Compound; Symmetry; Theory; Result; expt.
monoclinic strontium aluminate (SrAl2O4); P2_1; HSE; "calculated lowest direct bandgap 6.02 eV; calculated band-gap energy (incl. SOC) 5.92 eV; theoretical density 3.55 g/cm³; ΔE vs. competing phases -11 meV/atom"; band gap 6.5 eV
trigonal Ca2Ga2O2Se3; P-3m1; PBE0; "calculated lowest direct bandgap 1.42 eV; theoretical density 4.09 g/cm³; ΔE vs. competing phases 59 meV/atom"; -
trigonal AlSiO3; P-31m; HSE; calculated lowest direct bandgap 7.20 eV; -
orthorhombic Ba2WO5; Pnma; HSE; "calculated lowest direct bandgap 4.42 eV; calculated band-gap energy (incl. SOC) 4.33 eV; theoretical density 7.28 g/cm³; ΔE vs. competing phases -21 meV/atom"; band gap 3.9 eV (powder, UV-vis diffuse reflectance)
hexagonal Ba3Te2O9; P6_3/mmc; HSE; calculated lowest direct bandgap 4.54 eV; -
RbAu(SeO4)2; C2/m; HSE; calculated lowest direct bandgap 3.12 eV; -
trigonal CaAlSiH; P3m1; HSE; calculated lowest direct bandgap 1.69 eV; -
cubic Cs2Sr2(CO3)3; I2_13; HSE; "calculated lowest direct bandgap 6.52 eV; calculated band-gap energy (incl. SOC) 6.52 eV"; -
cubic In3GaP4; P-43m; HSE; "calculated lowest direct bandgap 1.58 eV; theoretical density 4.60 g/cm³; ΔE vs. competing phases 19 meV/atom"; In0.75Ga0.25P (P63mc): band gap 1.6 eV (nanostructure, 10 K, photoluminescence assigned to band-to-band emission)
monoclinic HgCdO2; C2/m; HSE; "calculated lowest direct bandgap 1.99 eV; calculated band-gap energy (incl. SOC) 2.00 eV"; -
Ac2SnI2; R-3m; HSE; "calculated lowest direct bandgap 0.90 eV; calculated band-gap energy (incl. SOC) 0.64 eV"; -
orthorhombic Y2ZrO5; Pnma; HSEsol; "calculated lowest direct bandgap 4.65 eV; theoretical density 6.34 g/cm³; ΔE vs. competing phases 23 meV/atom"; -